Ga₄NP₃ in P4̄m2 (+4.5% shear deformation between [100] and [001]) was studied in PET-OMAD-S (machine-learned potential) (remark: without LO-TO splitting), where its highest zone-center phonon equals 473 cm-1.

Within PET-OMAD-S+D3(BJ) (machine-learned potential), CdHgCl₄ in C2/m (remark: without LO-TO splitting) is found to have a highest zone-center phonon of 230 cm-1.

LiAsI₄ in C2/m was studied in PBEsol+D3 (remark: without LO-TO splitting), where its highest zone-center phonon equals 284 cm-1.

L10 FePt in P4/mmm (-1% biaxial strain in the (001) plane) was studied in SevenNet-0 (machine-learned potential) (remark: without LO-TO splitting), where its highest zone-center phonon equals 137 cm-1.

Within DFT (PBEsol), In₃GaSb₂P₂ in Cmm2 (pressurized to 1 GPa) (remark: without LO-TO splitting) is found to have a highest zone-center phonon of 302 cm-1.

CuPt-type Ga₂AsSb was studied in PET-MAD-S 1.6 (machine-learned potential) (remark: without LO-TO splitting), where its highest zone-center phonon equals 252 cm-1.

A two-dimensional structure of GeSSe (same cell size and shape as SnSSe) was studied in DFT (PBEsol) (remark: without LO-TO splitting), where its highest zone-center phonon equals 323 cm-1.

Within DFT (r2SCAN), Au₂ZnO₄ in I4₁/amd (remark: without LO-TO splitting) is found to have a highest zone-center phonon of 708 cm-1.

Within SevenNet-0 (machine-learned potential), LaLuAl₂O₆ in I4̄2m (pressurized to 3 GPa) (remark: without LO-TO splitting) is found to have a highest zone-center phonon of 754 cm-1.

Na₂ZrMoO₆ in R3 was studied in PET-MAD-S 1.6+D3(BJ) (machine-learned potential) (remark: without LO-TO splitting), where its highest zone-center phonon equals 887 cm-1.

Within MACE-MPA-0 (machine-learned potential), a two-dimensional structure of WMoTe₄ (remark: without LO-TO splitting) is found to have a highest zone-center phonon of 252 cm-1.

Within MACE-MPA-0+D3(BJ) (machine-learned potential), CdI2-type hafnium diselenide (-4.5% isotropic strain within the (0001) plane) (remark: without LO-TO splitting) is found to have a highest zone-center phonon of 232 cm-1.

Si₅C₃ in P4̄3m (+1.5% isotropic strain within the (001) plane) was studied in PET-OMat-S (machine-learned potential) (remark: without LO-TO splitting), where its highest zone-center phonon equals 671 cm-1.

Ag3CuSn4 in P-3m1 was studied in DFT (r2SCAN) (remark: without LO-TO splitting), where its highest zone-center phonon equals 198 cm-1.

MgZnSe₂ in R3̄m (uniaxial strain ∥ [0001]: +2%, transverse dimensions constant) was studied in DFT (PBE) (remark: without LO-TO splitting), where its highest zone-center phonon equals 252 cm-1.

Within MACE-MPA-0 (machine-learned potential), InGaAlSb3 in P3m1 (+1.2% uniaxial strain along [11-20]) (remark: without LO-TO splitting) is found to have a highest zone-center phonon of 285 cm-1.

tetragonal BaTiO3 in P4mm (+3% biaxial strain in the (100) plane) was studied in rigid-ion Morse (force field) (remark: doubtful; without LO-TO splitting), where its highest zone-center phonon equals 649 cm-1. Experiment gives unstrained BaTiO3 (P4mm) a highest zone-centre phonon of 519 cm⁻¹ (polycrystal, Raman).

Sr₂HfSnO₆ in C2/m was studied in SevenNet-0+D3(BJ) (machine-learned potential) (remark: without LO-TO splitting), where its highest zone-center phonon equals 761 cm-1.

Within PET-OMat-S (machine-learned potential), epsilon-iron monosilicide in P2₁3 (remark: without LO-TO splitting) is found to have a highest zone-center phonon of 467 cm-1. As measured, it has a highest zone-centre phonon of 436 cm⁻¹ (cubic B20, Raman scattering).

InGaSb₂ in P3m1 was studied in vdW-DF (remark: without LO-TO splitting), where its highest zone-center phonon equals 185 cm-1.

CdSnSeTe in P3m1 was studied in PET-OMAD-S (machine-learned potential) (remark: without LO-TO splitting), where its highest zone-center phonon equals 148 cm-1.

Sc3YN in Pm-3m was studied in DFT-LDA (remark: without LO-TO splitting), where its highest zone-center phonon equals 334 cm-1.

In₃AlSbAs₃ in P3m1 was studied in PET-MAD-S 1.6 (machine-learned potential) (remark: without LO-TO splitting), where its highest zone-center phonon equals 324 cm-1.

Within EAM (force field), hcp ruthenium (-2.4% isotropic strain within the (112̄0) plane) (remark: without LO-TO splitting) is found to have a highest zone-center phonon of 285 cm-1.